Simulation summary

Compound, Symmetry, Case, Method, Volume [Å³ per atom], expt.
CuSnBi2, I-42d, -, GGA-PBEsol, 31.9, -
Ba2ScBiN6, P4/mmm, +1.6% uniaxial strain along [110], HISS, 15.9, -
LiNbPt2, P4/mmm, -, SCAN+rVV10, 13.9, -
Hf4ZrN4, I4/m, -, PET-MAD-S 1.6 (machine-learned potential), 13.0, -
SrCaIr3Rh, R-3m, R-3m order with 75% unlike pairs, PET-OMat-S (machine-learned potential), 18.8, -
Pb2Hg3Se2Te3, C2/m, -, PET-OMat-S (machine-learned potential), 30.7, -
ZrNbSi2As2, P4mm, -, WC, 16.8, -
Pd3Cu7, C2/m, -, HSE, 13.0, -
Zr2TaMn3, P4/mmm, under uniaxial strain of +1.6% in the [001] direction, GGA-PBEsol, 15.1, -
CuN3, I41/amd, -, rev-vdW-DF2, 12.4, -
Fe3GaN, Cmcm, -, MACE-MPA-0 (machine-learned potential), 10.7, -
Sn2Zn2SeTe3, R-3m, -, GGA-PBEsol, 25.4, -
Li9NSe3, Pm-3m, -, HSE, 14.1, -
Cu2GeSe3, Cmc2_1, -, HSE, 21.9, "Cu2GeSe3 (Cc): volume = 21.48 Å³/atom (293 K, diffraction)"
La5Y3Sb8, R-3m, biaxially strained by +1.5% in the (0001) plane, PET-OMAD-S (machine-learned potential), 32.2, -
C10H14MgN4O8, P-1, P = 2 GPa, r²SCAN+D3(BJ), 8.3, "C10H14MgN4O8 (P-1) at ambient pressure: volume = 9.69 Å³/atom (293 K, diffraction)"
Hf3Si2, P4/mbm, -, r²SCAN+SOC, 17.9, -
NbW3S3Se5, P3m1, P = 3 GPa, r²SCAN+D3(BJ), 18.8, -
NaGaAsH, P6_3mc, -, GGA-PBEsol, 18.3, -
CaI2, Pnma, -, vdW-DF3-opt1, 39.3, -
Y2SiSe, R-3m, -, TM, 24.2, -
Hg5Se3Te2, Imm2, -, BEEF-vdW, 34.4, -
FePd2PtNi4, P2/m, -, MACE-MPA-0 (machine-learned potential), 13.0, -
GeNi6Ga, P4/mmm, -, MACE-MPA-0 (machine-learned potential), 11.5, -